{"formula": "PdNb", "sg": "Pmma, no. 51", "xc": "DFT-PBEsol", "remark": "without LO-TO splitting", "highest phonon wavenumber at q = 0 (without LO–TO splitting) [cm-1]": 219}
{"formula": "GdFe2Si2", "sg": "I4/mmm", "xc": "DFT-PBEsol", "remark": "without LO-TO splitting", "highest phonon wavenumber at q = 0 (without LO–TO splitting) [cm-1]": 431}
{"formula": "infinite-layer NiLaO2", "case": "-3% biaxial strain in (100), no Poisson relaxation", "xc": "DFT-r2SCAN", "remark": "doubtful; without LO-TO splitting", "highest phonon wavenumber at q = 0 (without LO–TO splitting) [cm-1]": 648}
{"formula": "Mo3Co", "sg": "Immm, no. 71", "case": "uniaxially strained by +1% along [001]", "xc": "SevenNet-l3i5 (machine-learned potential)", "remark": "without LO-TO splitting", "highest phonon wavenumber at q = 0 (without LO–TO splitting) [cm-1]": 222}
{"formula": "zinc aluminum selenide", "sg": "I-42m, no. 121", "case": "+2% (110) biaxial strain", "xc": "DFT-PBEsol", "remark": "without LO-TO splitting", "highest phonon wavenumber at q = 0 (without LO–TO splitting) [cm-1]": 397}
{"formula": "MoTi2C", "sg": "C2/m, no. 12", "xc": "DFT-PBEsol", "remark": "without LO-TO splitting", "highest phonon wavenumber at q = 0 (without LO–TO splitting) [cm-1]": 662}
{"formula": "PdOsSb", "sg": "F-43m, no. 216", "xc": "PET-OMat-S (machine-learned potential)", "remark": "without LO-TO splitting", "highest phonon wavenumber at q = 0 (without LO–TO splitting) [cm-1]": 209}
{"formula": "Al3FeTiZr", "sg": "R3m, no. 160", "xc": "PET-OMat-S (machine-learned potential)", "remark": "without LO-TO splitting", "highest phonon wavenumber at q = 0 (without LO–TO splitting) [cm-1]": 482}
{"formula": "Ti6O", "sg": "P-31m, no. 162", "case": "+2% (11-20) biaxial strain", "xc": "DFT-PBEsol", "remark": "without LO-TO splitting", "highest phonon wavenumber at q = 0 (without LO–TO splitting) [cm-1]": 517}
{"formula": "Cd4K2RbCsAs4", "sg": "C2/m, no. 12", "case": "uniaxially strained by -1.2% along [001]", "xc": "DFT-r2SCAN", "remark": "without LO-TO splitting", "highest phonon wavenumber at q = 0 (without LO–TO splitting) [cm-1]": 205}
{"formula": "Fe8B3C", "sg": "P422, no. 89", "xc": "DFT-r2SCAN", "remark": "without LO-TO splitting", "highest phonon wavenumber at q = 0 (without LO–TO splitting) [cm-1]": 579}
{"formula": "BaCaAuSb", "sg": "F-43m", "xc": "SevenNet-l3i5 (machine-learned potential)", "remark": "without LO-TO splitting", "highest phonon wavenumber at q = 0 (without LO–TO splitting) [cm-1]": 109}
{"formula": "4H-zinc monosulfide", "case": "at 7.5 gigapascals", "xc": "DFT-PBEsol", "remark": "without LO-TO splitting", "highest phonon wavenumber at q = 0 (without LO–TO splitting) [cm-1]": 377, "measured": "ZnS (F-43m) at ambient pressure: highest zone-centre phonon 277.5 cm⁻¹ (16 K, Raman scattering)"}
{"formula": "Zn5TiSb", "sg": "P4/mmm, no. 123", "xc": "DFT-HSE06", "remark": "without LO-TO splitting", "highest phonon wavenumber at q = 0 (without LO–TO splitting) [cm-1]": 254}
{"formula": "GaCo2Y3", "sg": "P4/mmm, no. 123", "case": "-2.25% (001) biaxial strain", "xc": "SevenNet-l3i5 (machine-learned potential)", "remark": "without LO-TO splitting", "highest phonon wavenumber at q = 0 (without LO–TO splitting) [cm-1]": 190}
{"formula": "Zn3Cd2SSe4", "sg": "R3m, no. 160", "case": "-4.5% biaxial strain in (11-20), no Poisson relaxation", "xc": "DFT-PBEsol", "remark": "without LO-TO splitting", "highest phonon wavenumber at q = 0 (without LO–TO splitting) [cm-1]": 355}
{"formula": "In2SrSe4", "sg": "I422, no. 97", "case": "at the lattice parameters of CaIn2Se4", "xc": "r2SCAN+D3(BJ)", "remark": "without LO-TO splitting", "highest phonon wavenumber at q = 0 (without LO–TO splitting) [cm-1]": 255}
{"formula": "Sr2Ag2SiGe", "sg": "P4mm", "xc": "DFT-PBEsol", "remark": "without LO-TO splitting", "highest phonon wavenumber at q = 0 (without LO–TO splitting) [cm-1]": 233}
{"formula": "MoVSi4C6", "sg": "P3m1, no. 156", "xc": "DFT-PBEsol", "remark": "without LO-TO splitting", "highest phonon wavenumber at q = 0 (without LO–TO splitting) [cm-1]": 796}
{"formula": "Ga5In3Se5S3", "sg": "P3m1, no. 156", "case": "at 2 gigapascals", "xc": "rVV10", "remark": "without LO-TO splitting", "highest phonon wavenumber at q = 0 (without LO–TO splitting) [cm-1]": 307}
{"formula": "CrTi2H2", "sg": "I4/mmm, no. 139", "xc": "DFT-PBEsol", "remark": "without LO-TO splitting", "highest phonon wavenumber at q = 0 (without LO–TO splitting) [cm-1]": 1309}
{"formula": "ordered GeSe0.75Te0.25", "sg": "Cmmm, no. 65", "xc": "DFT (LDA)", "remark": "without LO-TO splitting", "highest phonon wavenumber at q = 0 (without LO–TO splitting) [cm-1]": 192}
{"formula": "CuZnP2O7", "sg": "P1, no. 1", "xc": "DFT-r2SCAN", "remark": "without LO-TO splitting", "highest phonon wavenumber at q = 0 (without LO–TO splitting) [cm-1]": 1147}
{"formula": "ZnAgAu2", "sg": "P4/mmm, no. 123", "case": "at 3 gigapascals", "xc": "DFT-PBEsol", "remark": "without LO-TO splitting", "highest phonon wavenumber at q = 0 (without LO–TO splitting) [cm-1]": 187}
{"formula": "hexagonal mercury monoxide", "xc": "HSE06+D3", "remark": "without LO-TO splitting", "highest phonon wavenumber at q = 0 (without LO–TO splitting) [cm-1]": 628}
{"formula": "LuBr2Cl", "sg": "P1", "xc": "optB88-vdW", "remark": "without LO-TO splitting", "highest phonon wavenumber at q = 0 (without LO–TO splitting) [cm-1]": 250}
{"formula": "Y4Sc2C3", "sg": "C2/m", "xc": "DFT-PBEsol", "remark": "without LO-TO splitting", "highest phonon wavenumber at q = 0 (without LO–TO splitting) [cm-1]": 486}
{"formula": "Ga4ZnP4S", "sg": "R3m, no. 160", "xc": "DFT-HSE06", "remark": "without LO-TO splitting", "highest phonon wavenumber at q = 0 (without LO–TO splitting) [cm-1]": 387}
{"formula": "γ-TiCu", "sg": "P4/nmm", "xc": "PET-OMAD-S (machine-learned potential)", "remark": "without LO-TO splitting", "highest phonon wavenumber at q = 0 (without LO–TO splitting) [cm-1]": 304}
{"formula": "BiInO2", "sg": "P63/mmc, no. 194", "case": "-3.6% biaxial strain in (11-20), no Poisson relaxation", "xc": "DFT-PBEsol", "remark": "without LO-TO splitting", "highest phonon wavenumber at q = 0 (without LO–TO splitting) [cm-1]": 581}
{"formula": "SnCdPAs", "sg": "I212121, no. 24", "case": "+2% biaxial strain in (100), no Poisson relaxation", "xc": "N12", "remark": "without LO-TO splitting", "highest phonon wavenumber at q = 0 (without LO–TO splitting) [cm-1]": 310}
{"formula": "ZnCd2Se3", "sg": "P3m1, no. 156", "xc": "DFT-r2SCAN", "remark": "without LO-TO splitting", "highest phonon wavenumber at q = 0 (without LO–TO splitting) [cm-1]": 219}